First-principles data

Compound, Space group, System, Functional, Remark, Result, measured
W₂Ru₅Co, #38, -, DFT-r2SCAN, -, V/N 13.6 A^3/atom, -
V5S8, C2/m, "+1.5% biaxial strain in the (100) plane, other dimensions held", DFT-PBEsol, -, computed energy band gap 0.00 eV, -
Cu2Ni3Sn2, C2/m, -, DFT-r2SCAN, -, ΔE_f 0.12 eV atom⁻¹, -
Mg₃CdZn₂Se₆, #8, on the lattice of Mg3CdZn2S6, DFT-HSE06, -, computed minimum direct band gap 3.309 eV, -
Mg₂SOCl₂, #5, -, HSE12s, -, effective mass of electrons 0.51 m_e, -
TiCoNiCu, #47, -, DFT-HSE06, -, V/N 11.6 A^3/atom, -
tetragonal tungstia, #130, +2.4% uniaxial strain along [100], r²SCAN-L, -, E_strained − E_unstrained 3.191 meV/atom; uniaxial stress (tension positive) 3.502 GPa, -
FeCoPd₄Ni₅, #8, +1.5% biaxial strain in the (001) plane, DFT-PBEsol, -, electronic density of states near the Fermi level (within about 0.4 eV) 1.146 states/eV per atom; spin polarisation of the electronic states near the Fermi level -58.13 %; maximum site-projected spin moment 2.951 Bohr magnetons; E_strained − E_unstrained 5.237 meV/atom; direction-averaged in-plane stress σ_ip (positive for tension) 4.470 GPa, -
Nb₂MnFeIr₂Al₂, #115, +1.5% biaxial strain in the (001) plane, HISS, "doubtful: the cells may be in different spin or electronic states, so their differences needn't come from the stated change", magnetic moment per atom 0.12 μB per atom, -
FePd6Ni2, Fmmm, "+2.4% biaxial strain in the (001) plane, other dimensions held", BEEF-vdW, -, electronic density of states near the Fermi level (within about 0.2 eV) 0.907 states/eV per atom; spin polarisation of the electronic states near the Fermi level -62.46 %; maximum site-projected spin moment 3.210 Bohr magnetons, -
Ba₄SbTe₂I, #139, -, DFT-HSE06, -, computed minimum direct band gap 1.280 eV; m_h* (harmonic average over directions) 0.425 m_e, -
niobium disilicide, #63, -, PET-MAD-S 1.6 (machine-learned potential), -, Voigt–Reuss–Hill shear modulus 81.43 GPa; polycrystalline Young's modulus (Hill) 208.3 GPa; Poisson's ratio (Voigt–Reuss–Hill average) 0.279; polycrystalline longitudinal elastic wave velocity v_l 6.891 km/s; polycrystalline transverse sound velocity 3.816 km/s; Debye characteristic temperature from elastic data 516.0 K, "NbSi2 (P6222): shear modulus = 153.2 GPa (single crystal, resonant ultrasound spectroscopy), Young's modulus = 362.8 GPa (single crystal, resonant ultrasound spectroscopy), Debye temperature = 579 K (calorimetric, low-temperature specific heat); NbSi2 (P6422): Poisson's ratio = 0.18 (single crystal, isotropic average of resonant ultrasound elastic constants)"